* MgZn₂O₃ (Cmc2₁), (1 0 0) facet, t_film = 9.7 Å: PBEsol calculated band gap E_g 1.88 eV; vs experiment: MgZn2O3 (alloy, P63mc): band gap = 3.99 eV (film, optical transmission)
* Ga₃AlO₆ (Cm): HSE06@PBE calculated widest band gap in the vicinity of the Fermi level 4.501 eV, calculated HOMO-LUMO gap 4.501 eV; vs experiment: Al0.5Ga1.5O3 (alloy, monoclinic beta, C2/m): band gap = 5.15 eV (film, XPS energy loss onset)
* Ga₂AlPAs₂ (P3m1), (112̄0) facet, t_film = 4.0 Å: PBEsol surface formation energy 0.64 J/m2
* Cr₃Fe₄ (C2/m): MEAM (force field) (remark: without LO-TO splitting) highest optical phonon frequency at Γ 293 cm⁻¹
* Sc₄SeTe₅, 2D slab: r2SCAN calculated band gap E_g 0.62 eV
* Ta3TiC4 (Pmmm), neutral Ti-on-Ta antisite (site 1 of 2), 32-atom cell: PW91 (remark: doubtful) D(E) averaged from about 0.4 eV below to about 0.4 eV above E_F 0.318 states/eV per atom
* MnS₂ (Pa3̄), (0 0 1) facet, t_film = 8.2 Å: SevenNet-l3i5 (machine-learned potential) surface formation energy 0.77 J/m2
* HfZrTiN₃ (P3m1), Sn at the Hf position (SnHf), 1 out of 4: r2SCAN (remark: doubtful: it includes the strain energy of another functional's geometry) substitution energy E_sub 6.56 eV
* orthorhombic GeS (Pnma), sheet, 2 layers: rev-vdW-DF2 IP 5.11 eV; vs experiment: GeS (orthorhombic layered, Pnma): ionisation energy = 5.74 eV (XPS)
* CsLiS (P6₃/mmc), (112̄0) facet, t_film = 8.5 Å: PBEsol IP 3.69 eV
* ZrTi₂N₃ (Immm): PET-OMat-S (machine-learned potential) G_Hill 135.9 GPa, E_Hill 344.6 GPa, Poisson's ratio ν_H in the Hill approximation 0.268, polycrystalline longitudinal sound velocity 8.447 km s⁻¹, polycrystalline shear wave velocity 4.757 km s⁻¹, θ_D from elastic constants 718.4 K
* CoNiB (Ima2): PBEsol (remark: doubtful) spin polarisation near the Fermi level -26.19 %
* TaWSe4 (P-6m2): PBE D(E) averaged from about 0.4 eV below to about 0.4 eV above E_F 0.368 states/eV per atom
* ε-InSe (P-6m2), sheet, 1 layer: LDA calculated E_g^dir 1.580 eV; vs experiment: InSe (P-6m2): optical gap = 2.84 eV (film, 1 layer, 300 K, photoluminescence)
* Li₁₅Si₄ (I4̄3d), neutral missing Li atom (VLi) (12-fold site), 38-atom host supercell, Li-rich regime: rSCAN (remark: doubtful: it includes the strain energy of another functional's geometry) E_f 1.62 eV
* GeBi₂Se₄ (R3m): rev-vdW-DF2 a-axis lattice constant 4.103 angstrom, unit cell dimension c 39.27 angstrom, mass density 7.016 g/cm3, mean distance to the closest neighbouring atom 2.842 angstrom, average spacing between neighboring layers 13.09 angstrom
* Hf₃TaS₃Se₅ (Pm): PBE+D3(BJ) calculated band gap E_g 0.00 eV
* wurtzite AlAs (P63mc), (11-20) surface, 10.0 Å film: r²SCAN+D3(BJ) IP 5.74 eV; vs experiment: AlAs (F-43m): ionisation energy = 6 eV
* Sr₂TiFeO₆ (P4/mmm), Sn at the Ti position (SnTi), 1 out of 4: PBEsol a-axis lattice constant 3.862 angstrom, unit cell dimension c 7.696 angstrom, average nearest-neighbor distance at the 6-coordinate dopant site 2.021 angstrom, volumetric strain based on volume per atom 1.514 %
* NaCrSe₂ (R3̄m), (112̄0) facet, t_film = 3.8 Å: LDA (remark: doubtful: it includes the strain energy of another functional's geometry) surface formation energy 0.65 J/m2
* BN (P-6m2), sheet, 3 layers: MS2 electron affinity 1.03 eV; vs experiment: BN (cubic, F-43m): electron affinity = -0.3 eV
* PbSe (Cmcm), 2D slab, 1 monolayer: rev-vdW-DF2 calculated E_g^dir 1.359 eV; vs experiment: bulk PbSe (rocksalt, Fm-3m): smallest direct gap = 0.29 eV (300 K, direct)
* Ge4Bi3SbSe10 (Pm): LDA (remark: doubtful: it includes the strain energy of another functional's geometry) enthalpy of mixing ΔH_mix from the Cm end members Ge₂Sb₂Se₅ and Ge₂Bi₂Se₅ 1.634 meV/atom
* GeAs, 2D slab: HSE06 electron affinity 3.55 eV
* Al₂NP (P3m1), (112̄0) facet, t_film = 12.2 Å: MACE-MPA-0 (machine-learned potential) surface formation energy 0.48 J/m2
* GeSiO₄ (Cmmm), biaxially strained by +2% in the (001) plane (tetragonal {001}): PBE0@PBE calculated widest band gap in the vicinity of the Fermi level 5.566 eV, calculated HOMO-LUMO gap 5.566 eV
* Ni₆GaSn (P6̄m2), neutral missing Ni atom (VNi) (site 1 of 2), supercell size: 24 atoms, reference: pure elements: PBE E_f 0.96 eV
* Hf₂ZrTiSi₈ (Pm), neutral Ti on the Hf site (TiHf) (site 2 of 2), supercell size: 24 atoms, reference: pure elements: LDA E_f 0.10 eV
* C15 NbCr₂ (Fd3̄m): AM05 (remark: doubtful) D(E) averaged from about 0.4 eV below to about 0.4 eV above E_F 1.038 states/eV per atom
* Ge₄TeS₃ (Pm3̄m): RPBE bulk elastic modulus 53 GPa
* Y2Sc4In2CN7 (Fdd2), far pair: SevenNet-0 (machine-learned potential) energy change ΔE on forming the pair from isolated defects 0.043 eV
* BiSb₃Te₆ (Cm), 2D slab, 2-layer: HSE06 calculated band gap E_g 0.66 eV; vs experiment: bulk BiSb3Te6 (alloy, R-3m): band gap = 0.17 eV (FTIR absorption edge)